{"formula": "TiMoGe2Si2", "sg": "#22", "xc": "r2SCAN meta-GGA", "density of electronic states g(E) within roughly 0.2 eV on either side of the Fermi level [states/eV per atom]": 0.425}
{"formula": "ZrTiGe2Si2(100) surface", "sg": "#5", "case": "thickness t = 8.7 Å", "xc": "GGA-PBE", "density of electronic states g(E) within roughly 0.2 eV on either side of the Fermi level [states/eV per atom]": 0.460}
{"formula": "ordered Ta0.5Nb0.5B(010) surface", "sg": "#38", "case": "thickness t = 8.2 Å", "xc": "GGA-PBEsol", "density of electronic states g(E) within roughly 0.2 eV on either side of the Fermi level [states/eV per atom]": 0.596}
{"formula": "MgIn2", "sg": "#12", "xc": "r2SCAN+D3(BJ)", "density of electronic states g(E) within roughly 0.2 eV on either side of the Fermi level [states/eV per atom]": 0.374, "Fermi-surface average of vF [10⁵ m/s]": 12.43}
{"formula": "NbPdSi(001) surface", "sg": "#62", "case": "thickness t = 3.7 Å", "xc": "GGA-PBEsol", "density of electronic states g(E) within roughly 0.2 eV on either side of the Fermi level [states/eV per atom]": 0.733}
{"formula": "C14 HfAl2(10-10) surface", "sg": "#194", "case": "thickness t = 13.6 Å", "xc": "r2SCAN+D3(BJ)", "density of electronic states g(E) within roughly 0.2 eV on either side of the Fermi level [states/eV per atom]": 0.375}
{"formula": "RuNi", "case": "slab model of the (101) surface, thickness ≈ 8 Å, indexed as {111} in the underlying cubic cell, Al substituted for the outermost Ni", "xc": "DFT-LDA", "density of electronic states g(E) within roughly 0.2 eV on either side of the Fermi level [states/eV per atom]": 1.224}
{"formula": "Co2CrSi Heusler alloy(110) surface", "case": "thickness t = 6.0 Å", "xc": "BLYP", "density of electronic states g(E) within roughly 0.2 eV on either side of the Fermi level [states/eV per atom]": 1.121, "spin polarisation of the electronic states near the Fermi level [%]": 50.12, "max. atomic spin moment ms [μB]": 2.691}
{"formula": "Ti2PdZn", "sg": "#123", "xc": "revPBE", "density of electronic states g(E) within roughly 0.2 eV on either side of the Fermi level [states/eV per atom]": 1.043, "Fermi-surface average of vF [10⁵ m/s]": 2.730}
{"formula": "ZrGeSb(100) surface", "sg": "#129", "case": "thickness t = 9.5 Å", "xc": "GGA-PBE", "remark": "doubtful", "density of electronic states g(E) within roughly 0.2 eV on either side of the Fermi level [states/eV per atom]": 0.571}
{"formula": "Ba4BiSb", "sg": "I4mm", "case": "(100) surface, 8.0 Å film", "xc": "GGA-PBE", "density of electronic states g(E) within roughly 0.2 eV on either side of the Fermi level [states/eV per atom]": 0.806}
{"formula": "Re2C", "sg": "#194", "xc": "r2SCAN meta-GGA", "density of electronic states g(E) within roughly 0.2 eV on either side of the Fermi level [states/eV per atom]": 0.216}
{"formula": "LaAu2(10-11) surface", "sg": "#191", "case": "thickness t = 5.4 Å", "xc": "LDA (VWN)", "density of electronic states g(E) within roughly 0.2 eV on either side of the Fermi level [states/eV per atom]": 0.684}
{"formula": "titanium mononitride(001) surface", "case": "thickness t = 12.7 Å", "xc": "LDA (VWN)", "density of electronic states g(E) within roughly 0.2 eV on either side of the Fermi level [states/eV per atom]": 0.372}
{"formula": "MoTiC2(11-20) surface", "sg": "#187", "case": "thickness t = 7.1 Å", "xc": "r2SCAN meta-GGA", "density of electronic states g(E) within roughly 0.2 eV on either side of the Fermi level [states/eV per atom]": 0.513}
{"formula": "CSi3(11-20) surface", "sg": "#160", "case": "thickness t = 6.7 Å", "xc": "GGA-PBEsol", "density of electronic states g(E) within roughly 0.2 eV on either side of the Fermi level [states/eV per atom]": 0.332}
{"formula": "hcp cobalt(10-10) surface", "sg": "#194", "case": "thickness t = 8.6 Å", "xc": "GGA-PBE", "density of electronic states g(E) within roughly 0.2 eV on either side of the Fermi level [states/eV per atom]": 0.981, "spin polarisation of the electronic states near the Fermi level [%]": -69.76, "max. atomic spin moment ms [μB]": 1.796}
{"formula": "WMoSi4", "case": "(100) film, about 8 Å thick ({001} on the underlying tetragonal axes)", "xc": "RPBE", "density of electronic states g(E) within roughly 0.2 eV on either side of the Fermi level [states/eV per atom]": 0.543}
{"formula": "Ta6CN5(010) surface", "sg": "#38", "case": "thickness t = 13.7 Å", "xc": "RPBE", "density of electronic states g(E) within roughly 0.2 eV on either side of the Fermi level [states/eV per atom]": 0.310}
{"formula": "Fe3Sn", "sg": "#225", "lab value": "Fe3Sn (P63/mmc): ordered moment = 2.27 μB (single crystal, for Fe, 2 K, SQUID saturation magnetisation per Fe)", "xc": "GGA-PBEsol", "density of electronic states g(E) within roughly 0.2 eV on either side of the Fermi level [states/eV per atom]": 0.853, "Fermi-surface average of vF [10⁵ m/s]": 3.306, "spin polarisation of the electronic states near the Fermi level [%]": -34.06, "max. atomic spin moment ms [μB]": 2.555}
{"formula": "L12 TaIr3", "sg": "Pm-3m", "case": "(111) surface, 6.8 Å film", "xc": "optB88-vdW", "density of electronic states g(E) within roughly 0.2 eV on either side of the Fermi level [states/eV per atom]": 0.830}
{"formula": "FeNiAs4(11-20) surface", "sg": "#166", "case": "thickness t = 8.2 Å", "xc": "DFT-LDA", "remark": "doubtful", "density of electronic states g(E) within roughly 0.2 eV on either side of the Fermi level [states/eV per atom]": 0.650}
{"formula": "SrCo2P2(101) surface", "sg": "#139", "case": "thickness t = 10.6 Å", "xc": "GGA-PBEsol", "density of electronic states g(E) within roughly 0.2 eV on either side of the Fermi level [states/eV per atom]": 0.639, "max. atomic spin moment ms [μB]": 0.000}
{"formula": "TiRu2Cu(110) surface", "sg": "#123", "case": "thickness t = 6.5 Å", "xc": "GGA-PBEsol", "density of electronic states g(E) within roughly 0.2 eV on either side of the Fermi level [states/eV per atom]": 1.155}